First-principles data

| compound | space group | case | observed | functional | remark | result |
|---|---|---|---|---|---|---|
| FeAuBi4 | P2/m | on the lattice of FeAuSb4 | - | AM05+SOC | - | D(E) averaged from about 0.2 eV below to about 0.2 eV above EF 0.473 states/eV per atom |
| Ti2Ga | Cmcm, orthorhombic | - | - | GGA-PBEsol | doubtful: the average over energy may be far from the value at the Fermi level itself, and can even change the other way | D(E) averaged from about 0.2 eV below to about 0.2 eV above EF 0.993 states/eV per atom |
| Zr3Ir2Cu | Cmmm | -1.5% uniaxial strain along [001] | - | r²SCAN | - | D(E) averaged from about 0.2 eV below to about 0.2 eV above EF 0.592 states/eV per atom; uniaxial stress (tension positive) -2.377 GPa |
| MoN | Pm-3m | - | MoN (P63mc): shear modulus = 190 GPa (ultrasonic sound velocities) | GGA-PBEsol | - | D(E) averaged from about 0.2 eV below to about 0.2 eV above EF 0.385 states/eV per atom; Voigt–Reuss–Hill shear modulus 204.4 GPa; Hill-averaged Young's modulus 510.4 GPa; relative energy E_rel (reference: P63/mmc structure) 86.72 meV per atom; Voigt-Reuss-Hill Poisson ratio ν_VRH 0.248; speed of sound (longitudinal, polycrystalline) 8.687 km s⁻¹ |
| PtCu3 | Pm-3m, cubic | +2% (110) biaxial strain | - | vdW-DF | - | D(E) averaged from about 0.2 eV below to about 0.2 eV above EF 0.382 states/eV per atom |
| MgAuSb | F-43m, cubic | +2% (001) biaxial strain | - | GW (G0W0 from PBEsol) | - | D(E) averaged from about 0.2 eV below to about 0.2 eV above EF 0.159 states/eV per atom; mean Fermi velocity ⟨vF⟩ 6.718 10⁵ m/s |
| Ti5Mo3 | P4/mmm, tetragonal | - | - | MS-B86bl | - | D(E) averaged from about 0.2 eV below to about 0.2 eV above EF 1.556 states/eV per atom |
| InMgSb | R3m, rhombohedral | - | - | GGA-PBEsol | - | D(E) averaged from about 0.2 eV below to about 0.2 eV above EF 0.344 states/eV per atom |
| MnFe4Pd2Ni | P4/mmm, tetragonal | +2.4% [100] uniaxial strain | - | r²SCAN | - | D(E) averaged from about 0.2 eV below to about 0.2 eV above EF 0.657 states/eV per atom; spin polarisation in the vicinity of the Fermi level -60.09 %; maximum local spin moment 3.571 Bohr magnetons; strain energy per atom 4.585 meV per atom; uniaxial stress (tension positive) 4.317 GPa |
| TiRh4Al5 | P4/mmm, tetragonal | -2.25% (001) biaxial strain | - | HSE06 | - | D(E) averaged from about 0.2 eV below to about 0.2 eV above EF 0.187 states/eV per atom |
| LaGa2 | P6/mmm, hexagonal | -2% [1-100] uniaxial strain | - | SG4 | - | D(E) averaged from about 0.2 eV below to about 0.2 eV above EF 0.569 states/eV per atom; mean Fermi velocity ⟨vF⟩ 4.560 10⁵ m/s; strain energy per atom 4.729 meV per atom; uniaxial stress (tension positive) -3.174 GPa |
| TiRe2S4Se2 | P3m1 | - | - | r²SCAN+D3(BJ) | - | D(E) averaged from about 0.2 eV below to about 0.2 eV above EF 0.540 states/eV per atom |
| hcp Ni | P63/mmc | +1.5% shear strain between [0001] and [1-100] | unstrained Ni (Fm-3m): ordered moment = 0.6 μB (for Ni, reduced to saturation at 0 K) | LAK | - | D(E) averaged from about 0.2 eV below to about 0.2 eV above EF 0.997 states/eV per atom; mean Fermi velocity ⟨vF⟩ 3.783 10⁵ m/s; spin polarisation in the vicinity of the Fermi level -74.82 %; maximum local spin moment 0.778 Bohr magnetons |
| Ca2Au6In | Fm-3m, cubic | - | - | LDA | - | D(E) averaged from about 0.2 eV below to about 0.2 eV above EF 0.267 states/eV per atom |
| Au5Sn | R32 | - | - | SCAN | - | D(E) averaged from about 0.2 eV below to about 0.2 eV above EF 0.273 states/eV per atom |
| Ti4WCu3 | P4/mmm | -4.5% biaxial strain in the (100) plane | - | WC | - | D(E) averaged from about 0.2 eV below to about 0.2 eV above EF 1.193 states/eV per atom; spin polarisation in the vicinity of the Fermi level 6.58 %; maximum local spin moment 0.504 Bohr magnetons |
| TaCoNiAl5 | Pmm2, orthorhombic | - | - | r²SCAN | - | D(E) averaged from about 0.2 eV below to about 0.2 eV above EF 0.443 states/eV per atom; Voigt–Reuss–Hill shear modulus 86.95 GPa; Hill-averaged Young's modulus 218.9 GPa; Voigt-Reuss-Hill Poisson ratio ν_VRH 0.259; speed of sound (longitudinal, polycrystalline) 6.403 km s⁻¹; aggregate shear-wave velocity VS 3.652 km s⁻¹ |
| Sc5InTe4 | I4/m | at 0.5 GPa | - | SCAN | - | D(E) averaged from about 0.2 eV below to about 0.2 eV above EF 0.483 states/eV per atom |
| B2 NbRu | Pm-3m | - | - | BEEF-vdW | - | D(E) averaged from about 0.2 eV below to about 0.2 eV above EF 1.733 states/eV per atom; mean Fermi velocity ⟨vF⟩ 3.068 10⁵ m/s |
| TaMoC2 | P-6m2, hexagonal | - | - | r²SCAN | - | D(E) averaged from about 0.2 eV below to about 0.2 eV above EF 0.504 states/eV per atom; mean Fermi velocity ⟨vF⟩ 3.751 10⁵ m/s |
| RuCoPt2Al6 | P3m1 | - | - | AM05 | - | D(E) averaged from about 0.2 eV below to about 0.2 eV above EF 0.572 states/eV per atom |
| Au2AgSn4 | R-3m, rhombohedral | - | - | MS-PBEl | - | D(E) averaged from about 0.2 eV below to about 0.2 eV above EF 0.393 states/eV per atom |
| NbRhAu | I4mm, tetragonal | - | - | vdW-DF-cx | - | D(E) averaged from about 0.2 eV below to about 0.2 eV above EF 0.645 states/eV per atom; mean Fermi velocity ⟨vF⟩ 3.492 10⁵ m/s |
| Zr2CoGe2 | C2/m, monoclinic | external pressure of 20 GPa | - | OFR2 | - | D(E) averaged from about 0.2 eV below to about 0.2 eV above EF 0.533 states/eV per atom |
| Co6CAs2 | P-31m, trigonal | external pressure of 10 GPa | - | HSE06 | - | D(E) averaged from about 0.2 eV below to about 0.2 eV above EF 0.306 states/eV per atom; spin polarisation in the vicinity of the Fermi level -32.31 %; maximum local spin moment 1.894 Bohr magnetons |
| InPSTe2 | Imm2, orthorhombic | - | - | OFR2 | doubtful | D(E) averaged from about 0.2 eV below to about 0.2 eV above EF 0.331 states/eV per atom |
| Li2MoF6 | P312, trigonal | -0.5% (0001) biaxial strain | - | PBEsol+SOC | - | D(E) averaged from about 0.2 eV below to about 0.2 eV above EF 0.830 states/eV per atom; maximum local spin moment 1.673 Bohr magnetons; largest orbital moment magnitude on any atom 0.257 Bohr magnetons |
| In4AsSb3 | I222, orthorhombic | - | - | r²SCAN | - | D(E) averaged from about 0.2 eV below to about 0.2 eV above EF 0.392 states/eV per atom |
| SrY4Se5 | R-3m, rhombohedral | [0001], [1-100] shear strain component = +0.75% | - | GGA-PBEsol | - | D(E) averaged from about 0.2 eV below to about 0.2 eV above EF 0.387 states/eV per atom; strain energy per atom 0.272 meV per atom; τ_shear 0.479 GPa |
| WCo2 | Fd-3m, cubic | spins antiparallel between neighbouring (001) planes | - | GGA-PBEsol | - | D(E) averaged from about 0.2 eV below to about 0.2 eV above EF 1.648 states/eV per atom; maximum local spin moment 0.001 Bohr magnetons; E − E(FM start) -0.01 meV per Co atom |
| Ce2O2Cl5 | Cmmm, orthorhombic | -2.25% (010) biaxial strain | - | r²SCAN+D3(BJ)-ATM | - | D(E) averaged from about 0.2 eV below to about 0.2 eV above EF 0.613 states/eV per atom; strain energy per atom 12.47 meV per atom; avg. in-plane stress (+ = tension) -3.668 GPa |
| Ag7Ge | Fm-3m, cubic | +1% equibiaxial strain in (001), other strain components zero | - | TPSS | - | D(E) averaged from about 0.2 eV below to about 0.2 eV above EF 0.282 states/eV per atom |